[r2SCAN meta-GGA] NaCo(CO3)2 (#146): V/N = 10.1 Å³ per atom
[DFT (PBE)] Na5IO6 (C2/m), species: O2, start: crystal: reaction energy for O2 evolution = 2.82 eV per molecule, relative mass loss Δm/m0 for the first O2 release step = 18.9 %
[DFT (PBE)] Cr2MnP (I-42m): total magnetic moment per atom = 0.00 Bohr magnetons per atom
[DFT (PBE)] BaUN3 (#221): mass density = 8.48 g/cm³, energy relative to competing phases = -8 meV per atom, energy of cohesion = 5.80 eV per atom, D(EF) = 0.63 per eV per atom
[HSE06 hybrid DFT] CsBaBiPoO6 (#216): V/N = 16.3 Å³ per atom
[r2SCAN+rVV10] Cs6Fe2O5 (Cm): total magnetic moment per atom = 0.00 Bohr magnetons per atom
[DFT (PBE)] Ba3NiO4 (#167): formation energy per atom = -2.12 eV per atom
[DFT (PBE)] Ni2In-type MnFeGe (#194): total magnetic moment per atom = 0.00 Bohr magnetons per atom
[r2SCAN meta-GGA] Ac3Pt4Ge4 (#47): formation energy per atom = -1.06 eV per atom
[r2SCAN meta-GGA] LiCo4Se4 (#25): mass density = 5.35 g/cm³, energy relative to competing phases = 101 meV per atom, energy of cohesion = 3.77 eV per atom, D(EF) = 0.42 per eV per atom
[DFT (PBE)] KRh2P2 (I4/mmm): V/N = 20.5 Å³ per atom [observed: volume 19.59 Å³/atom (diffraction)]
[HSE06 hybrid DFT] high-temperature lithium borohydride: calculated lowest direct bandgap = 8.49 eV
[r2SCAN+rVV10] NaMnHS (#9): V/N = 16.7 Å³ per atom
[r2SCAN+U] Lu3Ga3Cr2O12 (#230): mass density = 7.58 g/cm³, energy relative to competing phases = -13 meV per atom
[r2SCAN+rVV10] MgNiS2 (#166): formation energy per atom = -1.02 eV per atom
[r2SCAN meta-GGA] Cu3ScS4 (#160): V/N = 17.3 Å³ per atom
[r2SCAN+U+rVV10] Tl2NbVBr6 (#11): mass density = 5.91 g/cm³, energy relative to competing phases = 88 meV per atom
[HSEsol] Sr2ZnO2Br2 (#164): formation energy per atom = -2.10 eV per atom
[r2SCAN meta-GGA] Li3Co4O8 (#164): mass density = 5.11 g/cm³, energy relative to competing phases = 38 meV per atom, energy of cohesion = 4.70 eV per atom, D(EF) = 0.17 per eV per atom
[r2SCAN meta-GGA] La2YBC3 (P4/mmm): V/N = 17.4 Å³ per atom
[r2SCAN meta-GGA] Mo2FeSi2 (#127): V/N = 13.6 Å³ per atom
[r2SCAN meta-GGA] BeSiO3 (#20): total magnetic moment per atom = 0.00 Bohr magnetons per atom
[r2SCAN meta-GGA] MgB2C2 (#64): total magnetic moment per atom = 0.00 Bohr magnetons per atom
[r2SCAN+rVV10] Ca3MnO4 (#36): rigidity modulus = 45 GPa, Young's modulus = 120 GPa